Q: What does PBEsol give for monoclinic CoNiSi₂ (P2₁)?
A: The volume is 10.8 Å³ per atom.

Task: estimate the r2SCAN result for a (130)-oriented orthorhombic CuFe₂HfInSb₂Ta₂ surface (Imm2) (spin-restricted).
Answer: surface energy 2.15 J/m²

Task: estimate the r2SCAN result for tetragonal Gd₂O₅Se₂Ti₂ (I4/mmm).
Answer: net moment 0.00 μB per atom

Q: What does r2SCAN give for monoclinic AlAuPd₆ (C2/m)?
A: The net moment is 0.00 μB per atom.

Q: What does r2SCAN give for tetragonal CsGe₂Pt₂ (I4/mmm)?
A: The volume is 25.3 Å³ per atom.

Q: What does r2SCAN give for the (103) surface of NdNi2Si2 (I4/mmm) (no spin)?
A: The surface energy is 1.44 J/m².

Task: estimate the r2SCAN result for rhombohedral LuO₄U (R3̄m).
Answer: density 10.59 g/cm³ and cohesive energy 7.26 eV/atom

Q: What does r²SCAN+rVV10 give for a neutral tellurium vacancy defect (Vac_Te) in orthorhombic AgAs₂LiSr₄Te₂ (Pmmn)?
A: The change of the net moment by a vacancy is 0.00 μB.

Q: What does r2SCAN give for tetragonal AlScTh (P4mm)?
A: The energy of formation is -0.25 eV per atom.

Q: What does r2SCAN give for rhombohedral Ag₄ScSn₃Te₈ (R3̄m)?
A: The shear modulus is 15 GPa and the Young's modulus is 41 GPa.

Q: What does HSE06 give for GaPO4 (Pbca)?
A: The volume is 15.6 Å³ per atom.
Experimentally, GaPO4 (P3121) has a volume of 12.60 Å³/atom (173 K, diffraction).

Q: What does r2SCAN give for a neutral oxygen vacancy defect (Vac_O) in spinel Ga₂O₄Zn (Fd3̄m) (O-rich regime)?
A: The defect formation energy is 5.36 eV.

Q: What does r2SCAN give for a (211)-oriented cubic NiSc surface (Pm3̄m) (spin-restricted)?
A: The work function is 3.30 eV.

Task: estimate the HSE06 with spin-orbit coupling where it matters, at 300 K result for Zn4Te3Se (P-43m).
Answer: density-of-states mass of the holes in HSE06 0.77 mₑ

Q: What does r2SCAN give for rhombohedral Al₄F₂₅H₇Li₂₀ (R3)?
A: The bulk modulus is 54 GPa.

Task: estimate the the RPA on formation and cohesion (on r²SCAN's orbitals) result for hexagonal HoOsRe₃Sc (P6₃mc).
Answer: formation energy by the RPA -0.30 eV per atom